{"compound": "Ba2CuO2Br", "space_group": "R-3m", "experiment": "volume = 25.94 Å³/atom (diffraction)", "method": "PBEsol", "cell volume per atom [Å^3/atom]": 25}
{"compound": "SrBi3", "space_group": "Pm-3m", "method": "optB88-vdW", "cell volume per atom [Å^3/atom]": 34}
{"compound": "TiTa2Ru3", "space_group": "P4/mmm", "method": "r²SCAN+SOC", "cell volume per atom [Å^3/atom]": 15}
{"compound": "SiGe", "space_group": "P-6m2", "method": "PBEsol", "cell volume per atom [Å^3/atom]": 21}